Calculated properties

ordered Zr0.5Ti0.5Si (space group P21/m), ε_biax = -0.8% in the (001) plane | GGA-PBE | longest distance from Si to its first shell of neighbours: 2.866 Å | strain normal to the (001) plane: 0.698 %
VMnAs2Br2 (space group Pm) | SevenNet-0 (machine-learned potential) (remark: doubtful: it relaxed to a cell whose proportions differ from the given one's by over 8%) | bulk modulus: 38 GPa
GaAlN2 (space group P3m1), -0.8% biaxial strain in the (0001) plane | GGA-PBEsol | mean electron effective mass: 0.26 electron masses
Th3Si2 (space group P4/mbm), ε_biax = +1% in the (100) plane | r2SCAN+SOC | density of states within about 0.2 eV of the Fermi level: 0.795 states/eV per atom
SiC (space group P-6m2) | r2SCAN+rVV10 (remark: doubtful) | hole mass (harmonic mean over directions): 0.752 m_e [measured: SiC (phase not stated): hole mass 1 m_e]
In2PSb (space group P-4m2) | GGA-PBE (remark: without LO-TO splitting) | highest zone-center phonon frequency: 265 cm⁻¹
VOSe (space group Cmmm), -3.6% [100] uniaxial strain | GGA-PBEsol | net magnetic moment: 0.34 μB per atom
Hf3SnO8 (space group P-4m2) | GGA-PBE | volume: 11.6 Å³ per atom
WCrO6 (space group P4/mmm) | GGA-PBEsol | formation energy: -1.69 eV per atom
RbLi7Mn2O6 (space group C2/m) | r²SCAN | net magnetic moment: 0.00 μB per atom
InBAsSb (space group Pmm2), at 4.5 GPa | r²SCAN | longest distance from In to its first shell of neighbours: 2.846 Å | change in volume: -6.062 %
SnTiSr2O6 (space group I4/m) | r²SCAN | calculated smallest direct gap: 3.578 eV
Sn2Co2Th (space group P4/nmm), ferromagnetic (100) sheets with alternating magnetization | GGA-PBEsol | net magnetic moment: 0.00 μB per atom
MgPb2Se3 (space group P-3m1) | PET-MAD-S 1.6 (machine-learned potential) | shear modulus (Hill average): 26.28 GPa | Young's modulus (Hill average): 67.65 GPa | elastic constant C11: 80.93 GPa | elastic constant C12: 34.84 GPa | elastic constant C13: 39.95 GPa | elastic constant C33: 86.62 GPa
disilicon dinitride oxide (space group Cmc21) | RPBE | volume: 12.4 Å³ per atom [measured: volume 11.81 Å³/atom (diffraction)]
CoMnV2O7 (space group C2), -1.5% uniaxial strain along [010] | GGA-PBEsol (remark: doubtful) | density of states within about 0.4 eV of the Fermi level: 0.490 states/eV per atom | spin polarisation near the Fermi level: -45.92 %
BiSb7 (space group R3m) | GGA-PBE | elastic constant C44: 22.00 GPa | Poisson's ratio (Hill average): 0.249 | longitudinal speed of sound in a polycrystal: 3.003 km/s | transverse speed of sound in a polycrystal: 1.737 km/s | elastic Debye temperature: 179.5 K
GST124, two-dimensional crystal, biaxial strain ε∥ = +3% | WC (remark: doubtful) | electron affinity: 4.84 eV
IrTiSi2 (space group Pmn21) | GGA-PBE | volume: 15.2 Å³ per atom
YAlB2N4 (space group P3m1) | GGA-PBEsol | hole mass (harmonic mean over directions): 0.775 m_e
indium niobate (space group P21/c) | SevenNet-0 (machine-learned potential) | formation energy: -2.08 eV per atom
InAlO3 (space group P63/mmc) | HSE06@PBE | calculated smallest direct gap: 4.350 eV
SnCuAg2 (space group Pmn21) | revPBE | density of states within about 0.2 eV of the Fermi level: 0.255 states/eV per atom
stannane (space group Cmcm) | GGA-PBEsol | density of states within about 0.2 eV of the Fermi level: 0.142 states/eV per atom